Calculated properties

r2SCAN+rVV10 run on trigonal PbI₂ (P3m1, #156), two-dimensional structure, 1-layer-thick film finished: calculated minimum vertical band gap = 3.296 eV; vs observed: PbI2 (R-3m): band gap 2.8 eV (film, 2 layers, scanning tunnelling spectroscopy)